compound; space group; method; result; lab value
Pd2AgCd; I4/mmm; GGA-PBEsol; volume 16.0 Å^3/atom; -
cubic scandia; -; HSE06; calculated band gap E_g 5.70 eV; optical gap 5.65 eV (polycrystal, Tauc analysis of the UV absorption edge)
K2InBr3; I4/mmm, No. 139; vdW-DF-cx; ΔE_f -1.40 eV/atom; -
BaAl2O(BO3)2; R32, No. 155; GGA-PBEsol; volumetric mass density 3.03 g/cc; -